{"compound": "wurtzite CdS", "space_group": "P6₃mc", "method": "SevenNet-l3i5+D3(BJ) (machine-learned potential)", "ΔHf [eV/atom]": -0.68, "experiment": "formation enthalpy -162 kJ/mol (α (hexagonal), 298 K)"}
{"compound": "ThAl2", "space_group": "P6/mmm", "method": "r²SCAN", "ΔHf [eV/atom]": -0.51, "experiment": "formation enthalpy -140 kJ/mol (298 K, direct synthesis calorimetry)"}
{"compound": "orthorhombic strontium hafnium oxide (SrHfO₃)", "space_group": "Imma", "method": "GGA-PBE", "ΔHf [eV/atom]": -3.41, "experiment": "SrHfO3 (Pnma): formation enthalpy -1784 kJ/mol (298 K, Kubaschewski's thermochemical tables)"}
{"compound": "cubic IrCoAl₂ intermetallic", "space_group": "Fm3̄m", "method": "GGA-PBEsol", "ΔHf [eV/atom]": -0.79}
{"compound": "tetragonal hafnium tin oxide (HfSnO₄)", "space_group": "I4₁/amd", "method": "MACE-MPA-0 (machine-learned potential)", "ΔHf [eV/atom]": -2.50}
{"compound": "cubic ordered Sc₀.₂₅Al₀.₇₅N", "space_group": "Pm3̄m", "method": "RPBE", "ΔHf [eV/atom]": -1.07}
{"compound": "1T-PtSSe", "method": "DFT-LDA", "ΔHf [eV/atom]": -0.48}
{"compound": "4H-CSi", "space_group": "P6₃mc", "method": "GGA-PBE", "remark": "doubtful: it includes the strain energy of another functional's geometry", "ΔHf [eV/atom]": -0.27, "experiment": "formation enthalpy -66.6 kJ/mol, or -0.345 eV/atom (4H)"}